DFT results

ordered PbS0.5Se0.5 [Amm2]; DFT-LDA; calculated E_g (direct) 0.761 eV; vs experimental value: PbS0.5Se0.5 (alloy, Fm-3m): band gap 0.33 eV (300 K)
LiAg3Al4O8 [C2]; HSEsol; calculated E_g (direct) 2.939 eV
molybdenum disulfide (MoS2), two-dimensional (2D) nanosheet; HSE06@PBE (remark: doubtful: the step to a band edge, which was taken from another method's bands, may not hold here); calculated E_g (direct) 2.467 eV
w-boron nitride [P63mc], +1% biaxial strain in the (0001) plane; GFN1-xTB (tight binding); calculated E_g (direct) 9.417 eV; vs experimental value: BN (hexagonal (layered), P63/mmc): smallest direct gap 6.42 eV (film, 300 K, photocurrent excitation spectroscopy)
Al2TeSe, sheet, +2% biaxial strain in its plane; GGA-PBEsol; calculated E_g (direct) 1.674 eV
rutile titanium dioxide, -1% uniaxial strain along [001]; GW (G₀W₀@PBE); calculated E_g (direct) 3.187 eV; vs experimental value: unstrained TiO2 (rutile, P42/mnm): smallest direct gap 3.2 eV
chalcopyrite magnesium silicon nitride [I-42d]; HSE; calculated E_g (direct) 4.937 eV; vs experimental value: MgSiN2 (Pna21): smallest direct gap 6.35 eV (film, optical transmittance)
delta-gallium selenide; HSE06@PBE; calculated E_g (direct) 1.514 eV; vs experimental value: GaSe (P63mc): band gap 2.3 eV (film, 3 layers, 77 K, scanning tunnelling spectroscopy)
InGaO3 [Cm]; HSE06@PBE; calculated E_g (direct) 2.637 eV; vs experimental value: InGaO3 (β-Ga2O3 type, C2/m): band gap 3.3 eV (approximate)
Ga2Al2SiO8 [Cm], +1.5% biaxial strain in the (001) plane, other dimensions held; mBJ; calculated E_g (direct) 5.243 eV
Ga2AlN3 [P63mc]; PBE+D2; calculated E_g (direct) 2.567 eV; vs experimental value: Ga2AlN3 (alloy, P63mc): band gap 4.09 eV (film, photoluminescence peak)
karrooite (MgTi2O5) [Cmcm]; GGA-PBEsol; calculated E_g (direct) 2.799 eV; vs experimental value: band gap 3.6 eV (298 K)